Calculated properties

crystal & space group & case & functional & remark & result & expt. \\
\hline
SrHfPdAs₂ & #119 & - & HSE06 hybrid DFT & - & energy of formation -1.1 eV per atom & - \\
Ca2Mn4N2AsP & Amm2 & - & GGA-PBEsol & not the ground state & density of states within about 0.4 eV of the Fermi level 0.681 states/eV per atom; spin polarisation near the Fermi level -19.26 %; shear modulus (Hill average) 79.29 GPa; Young's modulus (Hill average) 204.3 GPa; highest zone-centre vibration of the computed cell 745.4 cm⁻¹; largest spin moment on one atom 1.053 μB & - \\
Sr$_2$Al$_3$GaS$_4$Se$_4$ & Pm, monoclinic & - & PBEsol+D3(BJ) & doubtful: it includes the strain energy of another functional's geometry & energy of mixing from SrGa2S2Se2 and SrAl2S2Se2 in the Cccm structure 0.354 meV/atom & - \\
Na$_2$CdSnS$_3$Se & Cm, monoclinic & - & GGA-PBEsol & doubtful & hole mass (harmonic mean over directions) 1.477 m_e & - \\
KMgCuS$_2$ & P2/c, monoclinic & pressure: 1.5 GPa & HSE06 hybrid DFT & - & calculated smallest direct gap 3.613 eV & - \\
YZrPb & P4/nmm, tetragonal & - & r2SCAN+SOC & - & density of states within about 0.4 eV of the Fermi level 0.693 states/eV per atom & - \\
TlAsF$_6$ & R$\bar{3}$, rhombohedral & (11$\bar{2}$0)-plane biaxial strain: +3%, cell clamped out of plane & GGA-PBEsol & - & energy relative to the unstrained cell 2.843 meV/atom; mean in-plane stress, positive in tension 0.872 GPa & - \\
AcInSe$_2$ & R$\bar{3}$m, rhombohedral & - & PET-OMat-S (machine-learned potential) & - & volume 35 Å³ per atom & - \\
Li2PdAl & F-43m & - & r2SCAN meta-GGA & - & volume 14 Å³ per atom & volume 13.72 Å³/atom (diffraction) \\
NbS$_2$F$_2$ & P$\bar{1}$, triclinic & - & r2SCAN+D3(BJ) & - & lattice constant a 5.308 Å; lattice constant b 5.846 Å; lattice constant c 6.725 Å; density 3.907 g/cm³; mean distance to the nearest neighbour 2.075 Å; shortest distance from Nb to its first shell of neighbours 2.114 Å & - \\
BAl$_2$N$_3$ & Cmc2$_1$, orthorhombic & - & HSE06 hybrid DFT & - & calculated band gap 6.1 eV & - \\
Li$_2$Ag$_2$TiSe$_4$ & C222, orthorhombic & - & rMS-RPBEl & - & mean electron mass 1.52 electron masses & - \\